## FePt2Ni in P4/mmm
PBEsol results
mean Fermi velocity ⟨vF⟩: 3.488 10⁵ m/s
spin polarization P close to the Fermi level: -53.64 %
largest local magnetic moment (spin contribution): 3.100 μ_B

## ordered LiTa0.5Nb0.5O3 in Amm2, biaxially strained by +4.5% in the (100) plane, cell otherwise fixed
PBE results
mean nearest-neighbour (NN) spacing: 1.937 angstrom
shortest Li–neighbor distance in the first coordination shell: 2.064 angstrom
d_max from Li to its first coordination shell: 2.203 angstrom

## InBAl2N4 in P3m1
GW (G0W0 from PBEsol) results
calculated energy gap: 2.1 eV

## ordered MoSSe0.25Te0.75 in Cm, (100) plane strained biaxially by +0.8%
GLLB-SC results
remark: doubtful: the gap is so narrow that the bands may be inverted
conduction-band effective mass: 0.59 m_e

## alpha-Bi2SeO5, (001) plane strained biaxially by +0.8%
PBE0 results
remark: doubtful: the step to a band edge, which was taken from another method's bands, may not hold here
calculated minimum direct band gap: 4.785 eV

## CuPt-ordered InP0.5As0.5, biaxially strained by +3% in the (0001) plane, cell otherwise fixed
PW91 results
lowest zone-center optical phonon frequency (negative if imaginary): 50.10 cm⁻¹

## ordered Ga0.4Al0.6As in I-4m2, under 6 GPa pressure
PBE results
volume: 22 A^3/atom

## Rb5Fe2MnO6 in I-42d
PBE+U results
cell length a: 8.809 angstrom
unit-cell edge length c: 15.16 angstrom

## CuAl2 (copper dialuminide) in P-3m1, using the NiAl2 cell parameters
EAM (force field) results
remark: doubtful: it relaxed to a cell whose proportions differ from the given one's by over 8%; without LO-TO splitting
highest phonon wavenumber at q = 0 (without LO–TO splitting): 282 cm⁻¹

## ordered MgSn0.5Ge0.5O3 in R3
PBEsol results
volume: 10 A^3/atom

## beta-iron monoboride, (001) plane strained biaxially by +1.6%
r2SCAN results
electronic density of states near the Fermi level (within about 0.2 eV): 0.597 states/eV per atom
spin polarization P close to the Fermi level: -39.08 %
largest local magnetic moment (spin contribution): 1.993 μ_B
experiment: unstrained FeB (Pnma): ordered moment 1.1 μB (for Fe, 4 K, magnetisation)

## TaV3N4 in Pmm2
SevenNet-0 (machine-learned potential) results
remark: without LO-TO splitting
highest phonon wavenumber at q = 0 (without LO–TO splitting): 557 cm⁻¹

## B1 lanthanum monosulfide
PBE results
E_f: -2.2 eV atom⁻¹
experiment: formation enthalpy -456 kJ/mol (298 K)

## Cd3ZnS4 in P-43m
CHGNet 0.3.0 (machine-learned potential) results
longitudinal sound velocity vl (polycrystalline): 3.889 km/s
polycrystalline shear wave velocity: 1.560 km/s
elastic Debye temperature θD: 180.7 K

## In4PO4I in C2/m
PBEsol results
volume: 19 A^3/atom

## ordered SrHf0.5Zr0.5O3 in Pmm2, under 3 GPa pressure
PET-OMat-S (machine-learned potential) results
volume: 14 A^3/atom

## Sn9Si3O16 in C222, +1.5% biaxial strain in the (001) plane
r2SCAN results
remark: doubtful
conduction-band effective mass: 0.53 m_e

## MgIn2SnO6 in P-6m2
MACE-MPA-0 (machine-learned potential) results
bulk elastic modulus: 139 GPa

## tetragonal strontium dicarbide, +2% uniaxial deformation along [001]
PBE results
remark: without LO-TO splitting
highest phonon wavenumber at q = 0 (without LO–TO splitting): 1847 cm⁻¹
experiment: unstrained SrC2 (I4/mmm): highest zone-centre phonon 1852 cm⁻¹ (Raman)

## Ni2CuSn in F-43m, under 6 GPa pressure
PBE results
volume: 13 A^3/atom
experiment: Ni2CuSn (Fm-3m) at ambient pressure: volume 13.05 Å³/atom (diffraction)

## YScInN3 in P-3m1, P-3m1 configuration, 33% heteroatomic pairs
PET-OMAD-S (machine-learned potential) results
bulk elastic modulus: 175 GPa

## Co4SnP in P-6m2
SevenNet-0 (machine-learned potential) results
lowest zone-center optical phonon frequency (negative if imaginary): -140.2 cm⁻¹

## CaCdCl4, sheet, uniaxial strain εyy = +1.5%, y in-plane and ⊥ shortest lattice vector
RPBE results
E(ε) − E(0): 0.454 meV per atom
σ2D (uniaxial, tensile positive): 0.308 N/m

## Cu2PF in R-3m, at 2 GPa
PBEsol results
calculated energy gap: 0.0 eV